Simulation summary

According to revPBE, Cu2PbO2 (C2/c) has a volume of 16 A^3/atom. When Cu2PbO2 (C2/c) is measured, the volume is 15.08 Å³/atom (diffraction).